Simulation summary

Formula	Space group	System	Method	Remark	Result	observed
MoRuRhCo	Pmm2	-	DFT-HSE06	-	computed energy band gap 0.00 eV	-
V5Al4	I4/mmm	-	DFT-r2SCAN	-	lattice parameter a 8.675 Å; c 3.373 Å	-
Rh5Co7	P3m1	Ag substituting for Rh (site 4 of 5), 6.67% Ag	HISS	-	maximum site-projected spin moment 2.316 μ_B	-
MgAu2F8	C2/m	sheet, 1 layer	HISS+SOC	-	EA 4.90 eV	-
Fe3GaSn2	P6/mmm	neutral Sn-on-Ga antisite, 36-atom cell	DFT (LDA)	-	computed gap between the highest occupied and lowest unoccupied levels 0.000 eV	-
Ba2HfS2Se2	I4/mmm	(100) surface, 12.3 Å film	DFT-HSE06	-	ionization potential (IP) 4.87 eV	-
PdNi4	-	(110) slab, about 9 Å thick ({100} on the underlying cubic axes), with Pt for the outermost Pd	DFT-PBEsol	-	electronic density of states near the Fermi level (within about 0.2 eV) 1.693 states/eV per atom; DOS spin polarization near EF -74.79 %; maximum site-projected spin moment 0.796 μ_B	-
Pt4Au	I4/m	(101) facet, 10.0 Å film	PET-OMAD-S (machine-learned potential)	-	surface energy γ 1.94 J/m^2	-
InAlBP3	Imm2	(010) surface, 3.7 Å film	DFT-HSE06	-	ionization potential (IP) 5.27 eV	-
Pt4Cu5Al	P-1	(100) facet, 8.4 Å film	DFT-r2SCAN	-	work function φ 4.85 eV	-
ordered Mg0.25Cd0.75Se0.25Te0.75	Amm2	neutral Se-site vacancy (V_Se), 32-atom cell	PBEsol+D3(BJ)	-	computed largest spacing between adjacent energy levels near the Fermi level 1.148 eV; computed gap between the highest occupied and lowest unoccupied levels 1.148 eV	-
Ba5Pd2Bi	Fmmm	neutral Bi-on-Pd antisite, 32-atom cell	vdW-DF3-opt2	-	electronic density of states near the Fermi level (within about 0.4 eV) 0.793 states/eV per atom	-
CsMg2Zn2As3	P-4m2	neutral As-on-Mg antisite, 32-atom cell	DFT-HSE06	doubtful: a hybrid seldom loses a moment, so this one has probably kept a false state from its start	computed largest spacing between adjacent energy levels near the Fermi level 0.567 eV; computed gap between the highest occupied and lowest unoccupied levels 0.000 eV; net μ_spin per cell 0.000 μ_B; maximum site-projected spin moment 0.000 μ_B	-
Ca2HfPt4Ga3	P-4m2	-	DFT-PBEsol	-	electronic density of states near the Fermi level (within about 0.4 eV) 0.498 states/eV per atom	-
CoPt8	I4/mmm	(110) facet, 11.7 Å film	DFT-PBEsol	-	electronic density of states near the Fermi level (within about 0.2 eV) 1.414 states/eV per atom; DOS spin polarization near EF -27.44 %; maximum site-projected spin moment 2.131 μ_B	-
Sr3SiO	Imma	-	MS1	-	V/N 26.1 Å³ per atom	Sr3SiO (Pnma): volume = 25.54 Å³/atom (diffraction)
NaNpCO5	Pmn21	(100) surface, 4.9 Å film	DFT-r2SCAN	-	maximum site-projected spin moment 2.149 μ_B	-
ordered Si0.5Ge0.5	R3	neutral Ge-site vacancy (V_Ge) (next to 2 Ge and 2 Si), 32-atom cell	DFT-PBEsol	-	electronic density of states near the Fermi level (within about 0.4 eV) 0.210 states/eV per atom	-
ordered LaSe0.5S0.5	P4/mmm	P at the S position (P_S), 1 in 8	DFT-r2SCAN	-	energy of substitution 0.90 eV	-
GeBiTe3	P-1	neutral Te-site vacancy (V_Te) (3-fold site), 30-atom cell	DFT (LDA)	-	electronic density of states near the Fermi level (within about 0.4 eV) 0.517 states/eV per atom	-
Co6HfZrTiSi6	Fmm2	-	SevenNet-0 (machine-learned potential)	-	enthalpy of formation -0.76 eV atom⁻¹	-
Mg3RhPt2	P-3m1	(10-10) surface, 3.8 Å film	DFT-PBEsol	-	surface energy γ 1.79 J/m^2	-
YGe2TaO8	I-4	-	DD-r²SCANH	-	computed largest spacing between adjacent energy levels near the Fermi level 5.704 eV; computed gap between the highest occupied and lowest unoccupied levels 5.704 eV	-
Ba2Pd6SiAs	R-3m	-	DFT-PBEsol	-	electronic density of states near the Fermi level (within about 0.4 eV) 0.362 states/eV per atom	-
Ru4PdSi5	P4/mmm	-	DFT-PBEsol	-	electronic density of states near the Fermi level (within about 0.2 eV) 0.207 states/eV per atom	-
LaSc5Zn4	P4/mmm	(110) facet, 7.0 Å film	DFT-HSE06	-	work function φ 3.55 eV	-
Ba2Ca2MnCoN4	Cm	-	PET-OMat-S (machine-learned potential)	-	enthalpy of formation -0.66 eV atom⁻¹	-
ordered Ta0.5Nb0.5MoS4	Pmm2	-	HSE06+D3(BJ)	-	electronic density of states near the Fermi level (within about 0.4 eV) 0.292 states/eV per atom	-
NbRh	Pmma	Co substituting for Rh (site 2 of 2), 1 in 12	DFT-r2SCAN	doubtful: the cell, or its vacuum, may be too small for this result	mean distance between the dopant and its 12 nearest neighbours 2.777 Å	-
MgZn2-type ScTc2	-	Zr at the Sc position (Zr_Sc), 1 in 12	r²SCAN+SOC	-	energy of substitution -0.13 eV	-
ordered TiNb4Ge1.5Si1.5	P1	neutral interstitial H (H_i), 32-atom cell	DFT-HSE06	-	electronic density of states near the Fermi level (within about 0.4 eV) 0.456 states/eV per atom	-
Nb5Fe	Cmmm	(100) facet, 9.1 Å film	MACE-MPA-0 (machine-learned potential)	-	surface energy γ 1.98 J/m^2	-